HSE predicts that BeZnSi2P4 in I-4 has a theoretical direct gap Eg^dir of 1.95 eV.

HSEsol gives ordered Mg0.8Cd0.2Te in I-4 a theoretical direct gap Eg^dir of 2.90 eV, a theoretical band-gap energy (incl. SOC) of 2.60 eV, a crystal density of 4.24 g/cm3 and a formation energy with respect to competing phases of 2 meV/atom.

HSE predicts that Cu(NH3)Cl in I213 has a theoretical direct gap Eg^dir of 4.50 eV.

HSE gives molybdenum trifluoride in R-3c a theoretical direct gap Eg^dir of 4.11 eV.

HSE predicts that LuMoO4 in C2/c has a theoretical direct gap Eg^dir of 1.69 eV.

HSE predicts that Li2GaBS4 in I-4 has a theoretical direct gap Eg^dir of 3.98 eV.

HSE predicts that ZnHfN2 in P3m1 has a theoretical direct gap Eg^dir of 3.73 eV.

HSE gives FeSbSe in P2_1/c a theoretical direct gap Eg^dir of 1.45 eV.

HSE predicts that hexagonal BTO in P6_3/mmc has a theoretical direct gap Eg^dir of 3.36 eV, a crystal density of 5.92 g/cm3 and a formation energy with respect to competing phases of 5 meV/atom. Experimentally, it has a density of 5.806 g/cm³ (hexagonal). Experimentally, BaTiO3 (tetragonal, P4mm) has a smallest direct gap of 3.05 eV (single crystal, 298 K, from k^2 extrapolation, optical absorption edge).

HSE predicts that In2SeS2 in I41md has a theoretical direct gap Eg^dir of 2.70 eV.

HSE gives AgVOF4 in P2_1/c a theoretical direct gap Eg^dir of 3.35 eV.

r2SCANh predicts that CuBe2GaTe4 in I-4 has a theoretical direct gap Eg^dir of 1.86 eV, a crystal density of 5.55 g/cm3 and a formation energy with respect to competing phases of 13 meV/atom.

r2SCAN+rVV10 predicts that RbAgHfSe3 in P2_1/m has a theoretical direct gap Eg^dir of 0.94 eV.

HSE gives Aurivillius-phase lead bismuth niobate in Cmc2_1 a theoretical direct gap Eg^dir of 3.87 eV.

r²SCAN predicts that CsLa2Ti2NbO10 in P4mm has a theoretical direct gap Eg^dir of 2.37 eV. Experimentally, CsLa2Ti2NbO10 (Dion-Jacobson layered perovskite, P4/mmm) has an optical gap of 3.85 eV (powder, direct-gap Tauc plot, slightly oxygen-deficient, UV-vis reflectance Tauc plot).

HSE predicts that La3CuSnSe7 in P6_3 has a theoretical direct gap Eg^dir of 2.23 eV.

HSE predicts that manganese carbodiimide in R-3m has a theoretical direct gap Eg^dir of 3.83 eV.

HSE gives parawollastonite (calcium metasilicate) in P2_1/c a theoretical direct gap Eg^dir of 6.73 eV.

HSE predicts that monazite lanthanum orthophosphate has a theoretical direct gap Eg^dir of 7.61 eV. Measurements on it find a band gap of 8.7 eV.

HSE predicts that FeSi4P4 in P1 has a theoretical direct gap Eg^dir of 2.10 eV. In experiments on it, the smallest direct gap is 1.29 eV (powder, diffuse reflectance).

HSE gives Ag2HgSiSe2S2 in P1 a theoretical direct gap Eg^dir of 2.03 eV.

r2SCAN+rVV10 gives ordered GaSb0.25P0.75 in Amm2 a theoretical direct gap Eg^dir of 0.47 eV.

HSE gives BiInSe3 in R3m a theoretical direct gap Eg^dir of 1.27 eV.

HSE predicts that Ti3W2O12 in Pbcn has a theoretical direct gap Eg^dir of 3.85 eV.

HSE predicts that MgIn2N2 in R-3m has a theoretical direct gap Eg^dir of 1.12 eV.

HSE predicts that ordered MgSiAs0.5P1.5 in C2 has a theoretical direct gap Eg^dir of 1.93 eV and a theoretical band-gap energy (incl. SOC) of 1.92 eV.

HSE predicts that PbLa2Te4 in I-42d has a theoretical direct gap Eg^dir of 1.79 eV.

HSE predicts that CuInSeS in I212121 has a theoretical direct gap Eg^dir of 1.01 eV. Measurements on CuInSeS (alloy, I-42d) find a band gap of 1.2 eV.

HSE gives ordered Sn0.5Si0.5O2 in P3_121 a theoretical direct gap Eg^dir of 4.95 eV.

HSE gives MnScGaS4 in Pnma a theoretical direct gap Eg^dir of 2.26 eV and a theoretical band-gap energy (incl. SOC) of 2.25 eV.

r2SCAN+rVV10 gives RbLiCdTe2 in I-4m2 a theoretical direct gap Eg^dir of 1.95 eV.

HSE predicts that CaCd2Sb2 in P-3m1 has a theoretical direct gap Eg^dir of 0.83 eV.